Computed values

| Formula | Symmetry | Case | Functional | Remark | Mean atomic volume [Å3/atom] | expt. |
|---|---|---|---|---|---|---|
| orthorhombic calcium chloride | Pnnm, orthorhombic | +1.2% biaxial strain in the (010) plane | PET-OMAD-S (machine-learned potential) | - | 27.8 | unstrained CaCl2 (Pnnm): volume 28.09 Å³/atom (diffraction) |
| InGe | Pm-3m, cubic | - | DFT (PBE) | - | 23.4 | - |
| PbCl2-type ThS2 | Pnma | - | SevenNet-0 (machine-learned potential) | - | 22.6 | volume 22.25 Å³/atom (diffraction) |
| InPt4Gd | F-43m, cubic | -0.75% biaxial strain in the (001) plane | DFT (PBEsol) | - | 17.9 | - |
| Mo2W2S5Se3 | P3m1, trigonal | +1.2% biaxial strain in the (0001) plane | PET-MAD-S 1.6+D3(BJ) (machine-learned potential) | - | 19.3 | - |
| SnSi3CGe3 | Cm, monoclinic | - | r2SCAN+rVV10 | - | 19.6 | - |
| HfCSe4 | C2/m, monoclinic | - | DFT (PBEsol) | - | 24.1 | - |
| cubic BZO | Pm-3m, cubic | -1% biaxial strain in the (111) plane | MACE-MPA-0 (machine-learned potential) | - | 15.2 | unstrained BaZrO3 (Pm-3m): volume 14.73 Å³/atom (diffraction) |
| indium (In) | Im-3m, cubic | - | BLYP | - | 31.4 | In (I4/mmm): volume 25.49 Å³/atom (diffraction) |
| TiTa2V5C4 | P3m1 | - | DFT (PBEsol) | - | 11.7 | - |
| Nb5C2Ge2Sn | R3m, rhombohedral | - | DFT (PBEsol) | - | 17.4 | - |
| Zr2CO | R-3m | at 7.5 GPa | MACE-MPA-0 (machine-learned potential) | - | 12.3 | - |
| MgSn5O6 | P4mm, tetragonal | - | PBE+D3(BJ) | - | 17.3 | - |
| ZnNa2S2 | Ibam, orthorhombic | - | DFT (PBE) | - | 21.6 | - |
| Mn3Nb3Li4Te2O16 | Cm, monoclinic | +1.2% uniaxial strain along [010] | DFT (PBE) | not the ground state | 12.6 | - |
| Al4Ga4P7As | P3m1, trigonal | -0.5% uniaxial strain along [0001] | GFN1-xTB (tight binding) | - | 22.0 | - |
| alpha-gallium orthophosphate | - | at 16 GPa | DFT-LDA | - | 9.7 | GaPO4 (P3121) at ambient pressure: volume 12.60 Å³/atom (173 K, diffraction) |
| CuAu3 | Pm-3m, cubic | +1% biaxial strain in the (001) plane | DFT (PBE) | - | 16.6 | unstrained CuAu3 (Pm-3m): volume 15.58 Å³/atom (diffraction) |
| In2BN3 | P63mc, hexagonal | - | PET-OMat-S (machine-learned potential) | - | 12.7 | - |
| CdSnO2 | P4/nmm | - | r2SCAN meta-GGA | - | 19.9 | - |
| ZrNbSn2O6 | P4/mmm, tetragonal | - | SevenNet-0 (machine-learned potential) | - | 14.3 | - |
| Al2Ga2N3Sb | Pm, monoclinic | -2.25% biaxial strain in the (001) plane | DFT-LDA | - | 13.9 | - |
| Ba3SrO2I4 | Cm | -3.6% uniaxial strain along [010] | MACE-MPA-0 (machine-learned potential) | - | 35.8 | - |
| TaVS5 | I4mm | at 4 GPa | PET-OMAD-S (machine-learned potential) | - | 27.9 | - |